DFT results

ZrS3 (zirconium sulfide) (P21/m), ε_[010] = -1.5%, uniaxial / r²SCAN-L / theoretical direct gap E_g,dir 1.361 eV [expt.: unstrained ZrS3 (ZrSe3 type, P21/m): smallest direct gap = 2.57 eV (single crystal, E perpendicular to b, optical absorption)]
Ba2 I1 P1 (P-3m1) / DFT (LDA) / theoretical direct gap E_g,dir 1.346 eV
Al5N2P3 (R3m), on the lattice of Ga5N2P3 / GW (G0W0 from r²SCAN) / theoretical direct gap E_g,dir 1.224 eV
intermetallic TaMnIrAl (F-43m), ε_[111] = +0.75%, uniaxial / r²SCAN50 / theoretical direct gap E_g,dir 3.985 eV / strain energy 1.144 meV per atom / stress along the uniaxial loading direction (positive for tension) 3.619 GPa
Hg1 Li2 Se1 Sn1 Te3 (Cm) / evGW@r²SCAN / theoretical direct gap E_g,dir 1.623 eV
GaAlInB2N5 (Cm), -1.6% biaxial strain in the (001) plane / DD-r²SCANH / theoretical direct gap E_g,dir 3.766 eV
marcasite FeTe2, under an applied pressure of 1.5 GPa / hybrid DFT (HSE06) / theoretical direct gap E_g,dir 1.431 eV
CdZn3O4 (cadmium zinc oxide) (P-4m2), +1% strain along [001], no Poisson relaxation / HLE17 / theoretical direct gap E_g,dir 1.689 eV [expt.: CdZn3O4 (alloy, P63mc): band gap = 2.46 eV (film, near-band-edge luminescence)]
SrZrP2O8 (C2/m), on the lattice of BaZrP2O8 / r²SCAN0 / theoretical direct gap E_g,dir 7.071 eV
Ge2 Si3 Sn1 (I-4m2) / hybrid DFT (HSE06) / theoretical direct gap E_g,dir 0.799 eV
HfSn3S8 (hafnium tin sulfide) (R-3m), fixed TiSn3S8 cell / DD-r²SCANH / theoretical direct gap E_g,dir 1.841 eV
Ge1 Se4 Sn1 (C2), ε_[100] = -3%, uniaxial / r²SCANh / theoretical direct gap E_g,dir 2.415 eV / strain energy 1.186 meV per atom / stress along the uniaxial loading direction (positive for tension) -0.430 GPa
CaPbF6 (R-3) / QSGW / theoretical direct gap E_g,dir 9.819 eV
CuHg2AlS4 (I-4) / TASK / theoretical direct gap E_g,dir 1.035 eV
GaAl3N4 (gallium aluminum nitride) (R-3m) / DD-RSH-CAM / theoretical direct gap E_g,dir 6.225 eV [expt.: Al0.75Ga0.25N (alloy, wurtzite, P63mc): band gap = 5.25 eV (film, 300 K, deep-UV photoluminescence)]
InGa5Sb6 (indium gallium antimonide) (R3) / GW (G0W0 from r²SCAN) / theoretical direct gap E_g,dir 0.550 eV